Computed values

α-cesium lead triiodide (Pm-3m, #221) / DFT (r2SCAN) / volume 51.2 Å³ per atom [lab value: CsPbI3 (Pnma): volume = 44.51 Å³/atom (295 K, diffraction)]